How well do first-principles methods describe CeAuCd (P-62m)?

Volume. Calculations give 24.57 Å³/atom with DFT-r2SCAN. In the lab it is 24.18 Å³/atom (diffraction).